First-principles data

[DFT-r2SCAN] ordered CdS0.8Se0.2 [R3m], at 2 GPa: calculated band gap Eg = 1.25 eV
[DFT-PBEsol] Ba2Cu2CoO2S2 [I4/mmm], at 12 GPa: electronic density of states near the Fermi level (within about 0.2 eV) = 0.320 states/eV per atom, DOS spin polarization near EF = -53.00 %, max. atomic spin moment ms = 1.452 μB [experiment: Ba2Cu2CoO2S2 (I4/mmm) at ambient pressure: ordered moment 4.5 μB (for Co, 5 K, powder neutron diffraction)]
[DFT-r2SCAN] AsSAt [P2_1/m]: average of the 3 shortest interatomic distances from the As site = 2.476 Å
[HSE03] AuGe2 [C2/c]: electronic density of states near the Fermi level (within about 0.2 eV) = 0.349 states/eV per atom